DFT results

Q: What does HSE06 give for RbNaMnCl4 in P21/m?
A: The calculated direct gap Eg^dir is 5.26 eV.

Q: What does HSE06 give for HoMn2O5 in No. 55 (remark: 4f levels left out)?
A: The calculated direct gap Eg^dir is 3.11 eV.

Task: estimate the HSE06 result for LiGeTe2 in No. 2.
Answer: calculated direct gap Eg^dir 1.23 eV, calculated band gap including spin-orbit coupling 0.94 eV and calculated smallest same-k valence-to-conduction gap with SOC 1.17 eV

Q: What does HSE06 give for Ga3PSe3 in No. 31?
A: The calculated direct gap Eg^dir is 1.66 eV and the calculated band gap including spin-orbit coupling is 1.66 eV.

Q: What does HSE06 give for Rb2NaCo(CN)6 in No. 14?
A: The calculated direct gap Eg^dir is 6.87 eV and the calculated band gap including spin-orbit coupling is 6.84 eV.

Task: estimate the HSE06 result for C6H18ClN3O7S in No. 159.
Answer: calculated direct gap Eg^dir 6.76 eV and calculated band gap including spin-orbit coupling 6.70 eV

Task: estimate the HSE06 result for RbKRuCl6 in No. 149.
Answer: calculated direct gap Eg^dir 1.88 eV

Q: What does HSE06 give for HAsO2 in No. 33?
A: The calculated direct gap Eg^dir is 5.09 eV and the calculated band gap including spin-orbit coupling is 5.02 eV.

Task: estimate the r²SCAN+rVV10 result for NdYBr5 in No. 11 (remark: 4f levels left out).
Answer: calculated direct gap Eg^dir 0.75 eV

Task: estimate the HSE06 result for TlAcSe2 in No. 166.
Answer: calculated direct gap Eg^dir 2.41 eV, calculated band gap including spin-orbit coupling 2.24 eV and calculated smallest same-k valence-to-conduction gap with SOC 2.24 eV

Task: estimate the HSE06 result for AgNbO3 in No. 63.
Answer: calculated direct gap Eg^dir 2.42 eV and calculated band gap including spin-orbit coupling 2.36 eV
Measurements on AgNbO3 (Pbcm) find a band gap of 2.8 eV (polycrystal, UV-vis absorption). Measurements on AgNbO3 (phase not stated) find a band gap of 2.8 eV (approximate).

Q: What does HSE06 give for Bi3IrS6 in P21/m?
A: The calculated direct gap Eg^dir is 1.63 eV, the calculated band gap including spin-orbit coupling is 1.12 eV and the calculated smallest same-k valence-to-conduction gap with SOC is 1.20 eV.

Task: estimate the HSE06 result for Eu2(AsO4)(CO3) in No. 2.
Answer: calculated direct gap Eg^dir 0.20 eV

Task: estimate the r²SCAN+rVV10 result for C14H16O2 in No. 4.
Answer: calculated direct gap Eg^dir 4.09 eV

Task: estimate the r²SCAN+U+rVV10 result for CsRbFe2I8 in C2/m.
Answer: calculated direct gap Eg^dir 1.48 eV and calculated band gap including spin-orbit coupling 1.29 eV

Task: estimate the HSE06 result for Ca2TaVO6 in No. 2.
Answer: calculated direct gap Eg^dir 2.52 eV and calculated band gap including spin-orbit coupling 2.38 eV